Q: What does LDA give for the (010) surface of ZrO2 (Pca21) (5.1 Å film) (remark: doubtful: it includes the strain energy of another functional's geometry)?
A: The surface energy is 1.92 J/m².
When ZrO2 (monoclinic, P21/c) is measured, the mean surface energy is 1.9 J/m² (surface enthalpy, derived from calorimetric data).

Task: estimate the PBE result for a neutral vacancy on the N sublattice (next to 3 Nb and 3 Ta) in N3 Nb1 Ta2 (P-6m2) (24-atom cell).
Answer: mean outward shift of the defect site's first shell of neighbours 0.011 Å and largest shift of a host atom 0.014 Å

Task: estimate the LDA result for a Nb-on-Mo substitution in moly disilicide (Fmmm) (under +0.75% of biaxial strain in the (110) plane, 1 in 9) (remark: doubtful: it includes the strain energy of another functional's geometry).
Answer: substitution energy 0.07 eV

Q: What does PBE give for a substitutional Hg atom in fcc indium metal (1 in 27) (remark: doubtful: it includes the strain energy of another functional's geometry)?
A: The substitution energy is -0.28 eV.

Q: What does WC give for neutral Sb on the Ga site in CuPt-ordered In0.5Ga0.5Sb (28-atom cell)?
A: The calculated gap between filled and empty levels is 0.200 eV.

Task: estimate the PBE+D3(BJ) result for a nanosheet of Se2 Sn1 Te2 Zr1 (P2/m) (1 layer).
Answer: work function 5.37 eV

Task: estimate the HSE06@PBE result for the (0001) corundum-type indium sesquioxide surface (R-3c) (4.9 Å film).
Answer: calculated smallest direct gap 2.596 eV
When bulk In2O3 (cubic bixbyite, Ia-3) is measured, the band gap is 2.7 eV (single crystal, photoemission).

Q: What does PBEsol give for neutral Ge on the Mo site in Ge1 Mo1 Si1 (Pnma) (24-atom cell)?
A: The mean outward shift of the defect site's first shell of neighbours is 0.068 Å and the largest shift of a host atom is 0.197 Å.

Q: What does PBE give for a nanosheet of Br2 N2 Nb1 Sc1 (remark: doubtful)?
A: The electron affinity is 6.04 eV.

Q: What does HSEsol give for the (001) surface of diamond cubic Si (Fd-3m) (9.6 Å film, hydrogen-capped)?
A: The electron affinity is 3.62 eV.

Task: estimate the PBE+D3(BJ) result for ordered MoTaS3.5Se0.5 (P3m1).
Answer: density of states within about 0.4 eV of the Fermi level 0.335 states/eV per atom

Task: estimate the PBE+D3(BJ) result for a sheet of alpha-SnO (P4/nmm) (2 layers).
Answer: cleavage energy 0.57 J/m²

Q: What does SevenNet-l3i5 (machine-learned potential) give for C6 Si5 Sn1 (P31m) (remark: without LO-TO splitting)?
A: The highest zone-center phonon is 791 cm⁻¹.

Task: estimate the r2SCAN result for a neutral P vacancy in Ga3P2As (I-4m2) (30-atom cell) (remark: doubtful).
Answer: net spin moment of the cell 0.977 μB

Task: estimate the HSE06 result for a nanosheet of Hf1 Pt1 S4.
Answer: calculated band gap 2.12 eV

Q: What does PBEsol give for Ca1 Hg3 Sr2 (P-3m1)?
A: The resistivity times mean free path, ρλ (along c) is 13.99 10⁻¹⁶ Ω m² and the energy of mixing from SrHg and CaHg in the Pm-3m structure is 12.25 meV/atom.

Task: estimate the r2SCAN result for neutral Te on the Pt site in platinum ditelluride (P-3m1) (27-atom cell).
Answer: density of states within about 0.4 eV of the Fermi level 0.378 states/eV per atom

Task: estimate the r2SCAN result for a neutral Sr vacancy in KSrNbPO6 (F-43m) (40-atom cell).
Answer: density of states within about 0.4 eV of the Fermi level 0.318 states/eV per atom

Task: estimate the PBE result for Al1 In1 O3 (Cm).
Answer: electron effective mass 0.26 electron masses

Task: estimate the MACE-MPA-0 (machine-learned potential) result for Ti3CN2 (P-3m1).
Answer: bulk modulus 274 GPa

Task: estimate the PBEsol result for the (0001) Ag2 In3 surface (P-3m1) (5.8 Å film) (remark: doubtful).
Answer: density of states within about 0.2 eV of the Fermi level 0.257 states/eV per atom

Task: estimate the HSE06 result for a Br-on-Se substitution (site 2 of 3) in ordered ZrS0.5Se1.5 (P3m1) (1 in 12) (remark: doubtful).
Answer: net spin moment of the cell 0.500 μB and largest spin moment on one atom 0.076 μB

Q: What does r2SCAN+rVV10 give for a neutral H interstitial in MgNiO2 (C2/m) (24-atom cell)?
A: The calculated widest gap near the Fermi level is 1.121 eV and the calculated gap between filled and empty levels is 1.121 eV.

Q: What does PET-MAD-S 1.6 (machine-learned potential) give for a neutral interstitial Cu atom in ordered Ga0.5Al0.5N (P3m1) (under +2% of biaxial strain in the (0001) plane, 32-atom cell, from the pure elements)?
A: The formation energy is 3.84 eV.

Task: estimate the PBE result for the (010) Hf1 In1 surface (Pnma) (4.1 Å film) (remark: doubtful).
Answer: work function 3.98 eV

Q: What does revTPSS give for a C-on-N substitution (next to 5 Hf and 1 Ti) in ordered Hf0.5Ti0.5N (P4/nmm) (25% C)?
A: The density of states within about 0.4 eV of the Fermi level is 0.343 states/eV per atom.

Q: What does revPBE give for Ga substituting for Si in Cr3Si (Pm-3n) (25% Ga)?
A: The density of states within about 0.4 eV of the Fermi level is 0.724 states/eV per atom.

Q: What does vdW-DF2 give for the (11-20) surface of InGaSbAs (R3m) (10.8 Å film)?
A: The electron affinity is 4.25 eV.

Task: estimate the AM05 result for a neutral vacancy on the Zr sublattice in C15 ZrMo2 (Fd-3m) (24-atom cell, Zr-rich) (remark: doubtful: it includes the strain energy of another functional's geometry).
Answer: formation energy 5.95 eV

Q: What does PET-MAD-S 1.6 (machine-learned potential) give for Ca2SbCl (P3m1) (remark: without LO-TO splitting)?
A: The highest zone-center phonon is 239 cm⁻¹.

Q: What does PBEsol give for Co1 Ni1 Pt1 (P4/nmm)?
A: The magnetic moment is 0.89 μB per atom.

Task: estimate the LDA result for a neutral Nb vacancy in ilmenite-type LiNbO3 (R-3) (40-atom cell, from the pure elements) (remark: doubtful: it includes the strain energy of another functional's geometry).
Answer: formation energy 17.46 eV